Simulation summary

compound  symmetry  case  experiment  functional  remark  result
Co₂GeLaSi  No. 107  -2.25% biaxial strain parallel to (110)  -  PBEsol  -  density of states within about 0.2 eV of the Fermi level 0.898 states/eV per atom; energy relative to the unstrained cell 12.70 meV/atom; mean in-plane stress, positive in tension -5.238 GPa
C₁₁Sn  No. 187  -  -  LDA  -  density of states within about 0.4 eV of the Fermi level 0.059 states/eV per atom
AgLiTa2S6  Cmmm  at 3 GPa  -  r²SCAN  -  longest distance from Ta to its first shell of neighbours 2.420 Å; change in volume -3.360 %
Sn2HfGeSb4  Cm  -  -  r²SCAN  -  volume 35.8 Å³ per atom
LiSi2N3  Cmc21  -  -  LDA  without LO-TO splitting  highest zone-center phonon frequency 1072 cm⁻¹
Mo₂O₈Zr  -  isolated sheet  -  PBEsol  -  lattice constant a 5.886 Å; mean distance to the nearest neighbour 1.781 Å; height between the outermost atoms 6.925 Å; shortest distance from Mo to its first shell of neighbours 1.685 Å; longest distance from Mo to its first shell of neighbours 1.797 Å
Ti₃Zn  No. 221  -  -  PBE  -  density of states within about 0.2 eV of the Fermi level 1.133 states/eV per atom
L12 AgAu₃  -  +1.5% biaxial (001) strain at constant perpendicular cell length  -  PBE  -  computed band gap 0.00 eV
C₅Mo₂TaW₂  No. 156  P3m1 atomic arrangement with 20% mixed pairs  -  PET-OMat-S (machine-learned potential)  -  volume 10.7 Å³ per atom
ordered Sc₀.₈In₀.₂N  No. 87  +2% biaxial strain parallel to (001)  -  r²SCAN  -  strain normal to the (001) plane -1.252 %
CN₃Ti₄  No. 123  uniaxial strain ∥ [001]: -2%  -  GFN1-xTB (tight binding)  -  energy relative to the unstrained cell 3.518 meV/atom; uniaxial stress, positive in tension -6.395 GPa
InSbSe₃  No. 160  -  InSbSe3 (Pnma): band gap 0.92 eV (optical measurement)  TPSS  -  computed band gap 0.39 eV